| Formula | Symmetry | System | Functional | Remark | Highest optical phonon frequency at Γ [1/cm] | experimental value |
|---|---|---|---|---|---|---|
| ZnTe | F-43m | -1% biaxial strain in the (110) plane | DFT (PBE) | without LO-TO splitting | 174 | unstrained ZnTe (zinc blende, F-43m): highest zone-centre phonon = 177 cm⁻¹ (single crystal, 300 K, off-resonance Raman) |